DFT results

Q: What does HSE06 give for tetragonal Rb3MgH5 (rubidium magnesium hydride) in No. 140?
A: The theoretical E_g (direct) is 4.06 eV.

Q: What does HSE06 give for monoclinic Sr2DyMoO6 (strontium dysprosium molybdenum oxide) in No. 14 (remark: 4f levels left out)?
A: The theoretical E_g (direct) is 1.38 eV.

Task: estimate the HSE06 result for orthorhombic bismuth oxide fluoride in No. 57.
Answer: theoretical E_g (direct) 4.41 eV and theoretical SOC-corrected band gap 3.95 eV
Experiment gives BiOF (P4/nmm) a band gap of 3.93 eV (powder, diffuse reflectance) and a band gap of 3.64 eV (optical gap).

Q: What does HSE06 give for hexagonal Ca3(BO3)As in No. 194?
A: The theoretical E_g (direct) is 3.05 eV.

Task: estimate the r²SCAN+rVV10 result for monoclinic InAsTe3 in No. 8 (non-spin-polarized).
Answer: theoretical E_g (direct) 0.71 eV

Task: estimate the HSE06 result for cubic copper tantalum telluride in No. 215.
Answer: theoretical E_g (direct) 2.32 eV, density 6.69 g/cm^3 and ΔE vs. competing phases -100 meV atom⁻¹

Q: What does PBEsol give for ZnTe in F-43m?
A: The theoretical E_g (direct) is 1.23 eV.
As measured, it has a band gap of 2.25 eV (cubic, 300 K).

Q: What does HSE06 give for SrZn2P2 in P-3m1?
A: The theoretical E_g (direct) is 1.81 eV.
In experiments on it, the smallest direct gap is 1.89 eV (powder, diffuse reflectance).

Task: estimate the HSE06 result for sulvanite-type copper tantalum sulfide.
Answer: theoretical E_g (direct) 3.44 eV and theoretical SOC-corrected band gap 2.89 eV
Experimentally, it has an optical gap of 2.7 eV (at an unstated temperature, by optical absorption).

Task: estimate the HSE06 result for tetragonal ZnBeS2 (zinc beryllium sulfide) in No. 122.
Answer: theoretical E_g (direct) 4.14 eV, density 3.41 g/cm^3 and ΔE vs. competing phases 18 meV atom⁻¹

Q: What does HSE06 give for trigonal Mg6Se5S in No. 157?
A: The theoretical E_g (direct) is 3.75 eV.

Task: estimate the HSE06 result for Bi2HgO4 in C2/m.
Answer: theoretical E_g (direct) 3.54 eV